First-principles data

Q: What does HSE06 give for ordered Sn1.5Si0.5Pb3 (R3m)?
A: The formation energy is 0.25 eV per atom.

Task: estimate the PBEsol result for HfTa3Pd2Si4 (Cm).
Answer: formation energy -0.72 eV per atom

As measured, As2Se3 (P21/c) has a formation enthalpy of -85.9 kJ/mol (at 298 K, by fluorine combustion calorimetry).
Q: What does r2SCAN+D3(BJ) give for As2Se3 (C2/m)?
A: The formation energy is -0.12 eV per atom.

Task: estimate the BEEF-vdW result for Ba2Ag5BiSe6 (barium silver bismuth selenide) (C2/m).
Answer: formation energy -0.75 eV per atom

Q: What does r2SCAN give for PbMgCd2Zn2Se6 (Cm)?
A: The formation energy is -0.83 eV per atom.

Task: estimate the vdW-DF-cx result for LaMo2Si2C (P4/mmm).
Answer: formation energy -0.54 eV per atom

Task: estimate the LDA result for KGeH3 (R3m).
Answer: formation energy -0.26 eV per atom

Task: estimate the HSE06 result for RbSnSb (R3m).
Answer: formation energy -0.37 eV per atom

Q: What does HSE06 give for CaMgH2N2 (Pnnm)?
A: The formation energy is -0.61 eV per atom.

Q: What does PBEsol give for ordered K2Se0.5Te0.5 (P4/mmm)?
A: The formation energy is -1.03 eV per atom.

Task: estimate the LDA result for CaAgSiGe2 (I4mm) (remark: doubtful: it includes the strain energy of another functional's geometry).
Answer: formation energy -0.27 eV per atom

Task: estimate the HSE06 result for YAgAu2 (I4/mmm).
Answer: formation energy -0.61 eV per atom

Task: estimate the PET-OMAD-S (machine-learned potential) result for intermetallic Ta2W5 (R-3m).
Answer: formation energy -0.08 eV per atom

Q: What does SevenNet-l3i5 (machine-learned potential) give for intermetallic Nb2Ru (P4/mmm)?
A: The formation energy is -0.18 eV per atom.

Q: What does PET-MAD-S 1.6 (machine-learned potential) give for intermetallic Pd3Pt (I4/mmm)?
A: The formation energy is -0.04 eV per atom.

Task: estimate the LDA result for NaPtPO4 (I4/mcm) (remark: doubtful: it includes the strain energy of another functional's geometry).
Answer: formation energy -1.80 eV per atom

Task: estimate the RPA@r2SCAN result for SiF3 (Fm-3m).
Answer: formation energy -2.66 eV per atom

Q: What does PET-OMat-S (machine-learned potential) give for intermetallic Co4Hf3V (Im-3m)?
A: The formation energy is -0.27 eV per atom.

Q: What does PET-MAD-S 1.6 (machine-learned potential) give for Ag3PSe4 (Pmn21)?
A: The formation energy is -0.17 eV per atom.

Q: What does HSE06 give for Cs2BaMgI2Br4 (I4/mmm) (remark: doubtful: it includes the strain energy of another functional's geometry)?
A: The formation energy is -1.91 eV per atom.

Q: What does PET-OMat-S (machine-learned potential) give for NaSbTe2 (P4mm)?
A: The formation energy is -0.41 eV per atom.

Task: estimate the PBEsol result for ordered Cs0.75Rb0.25HPo (Imm2).
Answer: formation energy -0.50 eV per atom

Q: What does SevenNet-l3i5+D3(BJ) (machine-learned potential) give for Rh4SbAs3Se4 (R3)?
A: The formation energy is -0.62 eV per atom.

Q: What does PBEsol give for GeC7 (P-43m)?
A: The formation energy is 0.69 eV per atom.

Task: estimate the LDA result for Sr2N2H (C2/c) (remark: doubtful: it includes the strain energy of another functional's geometry).
Answer: formation energy -0.84 eV per atom

Task: estimate the r2SCAN-L result for BaCaLi2P2 (P-3m1).
Answer: formation energy -1.11 eV per atom

Task: estimate the PBEsol result for ordered BeZnTe0.5Se1.5 (Pm).
Answer: formation energy -0.60 eV per atom

Q: What does r2SCAN give for Sr2Cu2HfSe5 (strontium copper hafnium selenide) (C2/m)?
A: The formation energy is -1.45 eV per atom.

Task: estimate the PBEsol+D3(BJ) result for Na4BaAs2 (R-3m).
Answer: formation energy -0.62 eV per atom

Q: What does PBEsol give for Ca2HfTaN4 (calcium hafnium tantalum nitride) (P2/m)?
A: The formation energy is -1.56 eV per atom.

Q: What does MS-PBEl give for intermetallic HfNbCu (P4/nmm)?
A: The formation energy is -0.12 eV per atom.

Task: estimate the SevenNet-0 (machine-learned potential) result for RbMgN3O6 (R3).
Answer: formation energy -0.93 eV per atom